rVV10 run on Ru5Ni(100) surface (Pmn21), 8.1 Å thick film finished: electronic density of states near the Fermi level (within about 0.2 eV) = 1.554 states/eV per atom
LDA run on Ga5PSb4 (R3m) finished: electronic density of states near the Fermi level (within about 0.4 eV) = 0.052 states/eV per atom
HSE06@PBE run on BaAg2SnSe4(001) surface (I222), 4.3 Å thick film finished: ionization energy = 6.29 eV
PBE run on Ga2SbBi(110) surface (I-42d), 6.7 Å thick film finished: WF = 4.37 eV
PBEsol run on ordered Sn1.5GeSi0.5N4 (Pm), C_{N} (site 8 of 8), 12.5% C doping finished: lattice parameter a = 8.313 Å, b-axis length = 3.233 Å, c-axis length = 8.468 Å, avg. dopant–NN distance = 1.837 Å, per-atom volume change ΔV/V_0 = 1.823 %
PBEsol run on Hf3ScN4 (Pm-3m) finished: E_f = -1.98 eV atom⁻¹
PBE run on rhombohedral LaOF(11-20) surface, 8.0 Å thick film finished: theoretical lowest direct bandgap = 3.675 eV
WC run on Pt2GeSi (Pmn21) finished: theoretical electronic band gap = 0.00 eV
LDA run on ZrSnSe2Te2 (P2/m), sheet, 2 layers finished: cleavage energy E_cl = 0.27 J/m2
PET-MAD-S 1.6 (machine-learned potential) run on Li7Ag2N3 (R-3m) finished: incompressibility = 64 GPa
PBE run on Ni (Fm-3m), (110) surface, 3.7 Å film finished: electronic density of states near the Fermi level (within about 0.2 eV) = 1.793 states/eV per atom, spin polarization ratio near the Fermi energy = -81.75 %, largest atomic spin magnetic moment = 0.805 μ_B
PBE+D3 run on Sb2Te3 (Pnma), freestanding sheet, 2-layer finished: cleavage energy E_cl = 0.39 J/m2
PBE run on Pd, thin film exposing the (10-10) face, ~14 Å thick, outermost Pd replaced by Rh (remark: doubtful) finished: net magnetization = 0.13 μ_B/atom
SevenNet-0 (machine-learned potential) run on CoNiSi2 (P21) finished: E_f = -0.56 eV atom⁻¹
PET-MAD-S 1.6 (machine-learned potential) run on matlockite-type PbFBr finished: volume = 22.5 Å³ per atom [measured: volume = 22.10 Å³/atom (diffraction)]
PBEsol run on CoPt2Ni (Pmmm) finished: volume = 12.9 Å³ per atom
PET-MAD-S 1.6 (machine-learned potential) run on ordered In0.25Al0.75N (P3m1) finished: volume = 11.6 Å³ per atom
EAM (force field) run on PdNi(11-20) surface (R-3m), 8.0 Å thick film finished: γ_surf = 1.76 J/m2
PET-OMat-S (machine-learned potential) run on ordered In0.75Ga0.25P (P-43m), neutral Va_{Ga}, relative to the pure elements, supercell of 32 atoms finished: formation energy = 4.31 eV
HSE03 run on ordered GaTe0.25Se0.75 (P3m1) finished: theoretical largest gap near E_F = 1.064 eV, theoretical E_gap (HOMO-LUMO) = 1.064 eV
PBE+D3(BJ) run on 1T-TiSe2 (P-3m1) finished: lattice parameter a = 3.483 Å, c-axis length = 5.862 Å [measured: a = 3.536, c = 6.021 Å (1T, powder X-ray diffraction)]
LDA run on ordered Hf0.25Ti0.75(110) surface (P4/mmm), 4.2 Å thick film (remark: doubtful: it includes the strain energy of another functional's geometry) finished: γ_surf = 1.76 J/m2
MACE-MPA-0 (machine-learned potential) run on MgScSe2I (I-4m2) finished: Voigt–Reuss–Hill shear modulus = 12.81 GPa, modulus of elasticity (Hill average) = 34.50 GPa, elastic tensor component C11 = 47.80 GPa, elastic tensor component C12 = 23.97 GPa, elastic tensor component C13 = 32.65 GPa, elastic tensor component C33 = 79.10 GPa
r2SCAN+SOC run on Ta2Nb3N5 (P-6m2), neutral Nb vacancy (site 1 of 2), 40-atom cell, from the pure elements (remark: doubtful: it includes the strain energy of another functional's geometry) finished: formation energy = 3.98 eV